First-principles data

Ti$_{5}$TaN$_{6}$ (titanium tantalum nitride) (space group C2/m, no. 12)
functional: SOGGA
remark: doubtful: it includes the strain energy of another functional's geometry
formation energy from the elements: -1.83 eV atom⁻¹

MgAl2Se3S (space group Cm)
functional: r²SCAN
formation energy from the elements: -1.21 eV atom⁻¹

YbAl$_{3}$ intermetallic (space group Pm$\bar{3}$m, no. 221)
functional: MS-B86bl
remark: doubtful: it includes the strain energy of another functional's geometry
formation energy from the elements: -0.16 eV atom⁻¹
measured: formation enthalpy -130 kJ/mol, or -0.337 eV per atom (give or take 0.021, by direct calorimetry)

Sr$_{2}$ZnO$_{2}$I$_{2}$ (space group I4/mmm, no. 139)
functional: DFT-LDA
remark: doubtful: it includes the strain energy of another functional's geometry
formation energy from the elements: -2.29 eV atom⁻¹

NiPd$_{3}$Au$_{3}$In$_{2}$ intermetallic (space group Cm, no. 8)
functional: r²SCAN
formation energy from the elements: -0.29 eV atom⁻¹

NiMoO$_{4}$ (nickel molybdenum oxide) (space group Cmcm, no. 63)
functional: r²SCAN+rVV10
remark: doubtful: it includes the strain energy of another functional's geometry
formation energy from the elements: -1.85 eV atom⁻¹
measured: NiMoO4 (C2/m): formation enthalpy -251.3 kcal/mol (298 K)

HfTi$_{5}$Co$_{4}$Li$_{6}$ intermetallic (space group Amm2, no. 38)
functional: GGA-PBEsol
formation energy from the elements: -0.02 eV atom⁻¹

LuBiO$_{4}$ (lutetium bismuth oxide) (space group C2/c, no. 15)
functional: r²SCAN
formation energy from the elements: -2.18 eV atom⁻¹

PdNiF$_{2}$ (palladium nickel fluoride) (space group R$\bar{3}$m, no. 166)
functional: r²SCAN-L
remark: doubtful: it includes the strain energy of another functional's geometry
formation energy from the elements: -1.05 eV atom⁻¹

Zn$_{4}$SnPbGe$_{2}$As$_{8}$ (space group C2, no. 5)
functional: PET-MAD-S 1.6+D3(BJ) (machine-learned potential)
formation energy from the elements: -0.19 eV atom⁻¹

Sc$_{2}$Nb$_{2}$Fe$_{2}$SiGe$_{3}$ (space group Cm, no. 8)
functional: GGA-PBEsol
formation energy from the elements: -0.64 eV atom⁻¹

Hf$_{3}$Ti$_{4}$N$_{7}$ (hafnium titanium nitride) (space group R3m, no. 160)
functional: r²SCAN
formation energy from the elements: -1.89 eV atom⁻¹